Simulation summary

- LaPt2As (space group I-42d): r2SCAN-L volume 25.0 Å³ per atom
- Ti$_{2}$MgO$_{4}$ (space group Fd$\bar{3}$m), +2.4% uniaxial strain along [111]: r²SCAN volume 10.9 Å³ per atom
- Zn$_{2}$FeMn (space group I4/mmm), at 3 GPa: r²SCAN volume 12.8 Å³ per atom
- In$_{2}$Pb$_{2}$S$_{3}$Po$_{2}$ (space group P$\bar{3}$m1): r2SCAN+rVV10 volume 28.3 Å³ per atom
- PdZrSi (space group Pnma): r2SCAN+D3(BJ) volume 16.2 Å³ per atom
- Cd$_{4}$MgS$_{3}$Se$_{2}$ (space group C2/m): PET-OMat-S (machine-learned potential) volume 21.4 Å³ per atom
- Hf$_{3}$Te$_{2}$ (space group I4/mmm), -1.2% biaxial strain in the (001) plane: rVV10 volume 25.2 Å³ per atom
- α-V$_{2}$O$_{5}$ (space group Pmmn): HSE06 (remark: doubtful: it relaxed to a cell whose proportions differ from the given one's by over 8%) volume 13.5 Å³ per atom [lab value: volume = 12.91 Å³/atom (diffraction)]